Task: estimate the DFT (PBEsol) result for Ti2Fe3Sb (P-3m1).
Answer: mean atomic volume 13 Å³/atom

Task: estimate the DFT (r2SCAN) result for LuCoC2 (Amm2).
Answer: mean atomic volume 11 Å³/atom

Task: estimate the r2SCAN+rVV10 result for PrClF2 (Pnma).
Answer: mean atomic volume 18 Å³/atom

Q: What does DFT (r2SCAN) give for Nb2AuC (Cmcm)?
A: The mean atomic volume is 15 Å³/atom.

Task: estimate the DFT (r2SCAN) result for Tl2Mg2S3 (R-3m).
Answer: mean atomic volume 24 Å³/atom

Q: What does DFT (r2SCAN) give for La2Zr2O5Se2 (I4/mmm)?
A: The mean atomic volume is 19 Å³/atom.

Q: What does DFT (r2SCAN) give for Hf10TlGa3C6Bi (P3m1)?
A: The mean atomic volume is 17 Å³/atom.

Q: What does DFT (r2SCAN) give for ZrW3N6 (P6_3/mcm)?
A: The mean atomic volume is 12 Å³/atom.

Q: What does r2SCAN+rVV10 give for CsHf3Sn2Bi3 (P6/mmm)?
A: The mean atomic volume is 30 Å³/atom.

Task: estimate the DFT (r2SCAN) result for Ni2Te (P-3m1).
Answer: mean atomic volume 18 Å³/atom

Task: estimate the DFT (r2SCAN) result for InZr2N3 (P-3m1).
Answer: mean atomic volume 14 Å³/atom

Task: estimate the DFT (PBEsol) result for BeScAlO4 (Pnma).
Answer: mean atomic volume 9 Å³/atom

Q: What does r2SCAN+rVV10 give for ThRh2As (Cmcm)?
A: The mean atomic volume is 19 Å³/atom.

Q: What does HSE06+D3 give for Ge2P2Se6 (Pc)?
A: The mean atomic volume is 24 Å³/atom.

Task: estimate the DFT (r2SCAN) result for Sc14ThN15 (I4/m).
Answer: mean atomic volume 12 Å³/atom

Q: What does DFT (r2SCAN) give for YRhMoO6 (Pna2_1)?
A: The mean atomic volume is 12 Å³/atom.

Q: What does r2SCAN+rVV10 give for LiAsTeO6 (P312)?
A: The mean atomic volume is 11 Å³/atom.

Task: estimate the hybrid DFT (HSE06) result for alpha-BiB3O6.
Answer: mean atomic volume 12 Å³/atom
In the lab, it shows a volume of 11.13 Å³/atom (diffraction).

Task: estimate the hybrid DFT (HSE06) result for V6O7 (R-3).
Answer: mean atomic volume 10 Å³/atom

Q: What does DFT (r2SCAN) give for NbRuSi2 (Pbam)?
A: The mean atomic volume is 14 Å³/atom.

Task: estimate the r2SCAN+rVV10 result for Ta11W5Pb (P4/nmm).
Answer: mean atomic volume 18 Å³/atom

Task: estimate the r2SCAN+U result for SrNiO3 (C2/m).
Answer: mean atomic volume 12 Å³/atom

Q: What does SCAN give for Ti2Ru3Ga2 (I4/mmm)?
A: The mean atomic volume is 14 Å³/atom.

Q: What does r2SCAN+rVV10 give for SrLaYScO5Cl (P4/nmm)?
A: The mean atomic volume is 16 Å³/atom.

Task: estimate the DFT (r2SCAN) result for Be3InBP4 (P-43m).
Answer: mean atomic volume 16 Å³/atom

Task: estimate the DFT (r2SCAN) result for Tl2ScGaSe4 (P2/m).
Answer: mean atomic volume 27 Å³/atom

Q: What does DFT (r2SCAN) give for BeGa2SnP4 (I-4)?
A: The mean atomic volume is 20 Å³/atom.

Task: estimate the DFT (r2SCAN) result for Zr2NbSi2 (P4/mbm).
Answer: mean atomic volume 18 Å³/atom

Task: estimate the DFT (r2SCAN) result for CsSc3Ir11Sb2 (P4/mmm).
Answer: mean atomic volume 19 Å³/atom

Q: What does hybrid DFT (HSE06) give for InAlO3 (Pna2_1)?
A: The mean atomic volume is 11 Å³/atom.

Task: estimate the DFT (r2SCAN) result for PbSc2O4 (Pnma).
Answer: mean atomic volume 13 Å³/atom

Task: estimate the DFT (r2SCAN) result for PtCu (P4/mmm).
Answer: mean atomic volume 13 Å³/atom